- rhombohedral SiP (space group R3m, rhombohedral): M06-SX calculated band gap 0.82 eV; vs lab value: SiP (Cmc21): band gap = 1.71 eV
- orthorhombic Pt5GeSi3 (space group Amm2, orthorhombic): HSE calculated band gap 0.00 eV
- ZnAl2GeO6 (space group R3): DD-r2SCANH calculated band gap 7.11 eV
- cubic barium aluminum niobium oxide (Ba2AlNbO6) (space group Fm-3m, cubic): rMS-RPBEl calculated band gap 3.24 eV
- SrIn2SnO6 (space group R3), on the lattice of CaIn2SnO6: GGA-PBEsol calculated band gap 1.63 eV
- trigonal HfZr2SiC4 (space group P3m1, trigonal), under biaxial strain of -0.75% in the (11-20) plane: HSE calculated band gap 1.38 eV
- A15 Nb3Ge, +1.5% axial strain in the [001] direction: WC calculated band gap 0.00 eV; vs lab value: unstrained Nb3Ge (Pm-3n): band gap = 0 eV (a metal, no gap)
- cubic WO3, under +2.25% shear between [001] and [110]: HSE calculated band gap 1.73 eV; vs lab value: unstrained WO3 (phase not stated): band gap = 2.6 eV (direct)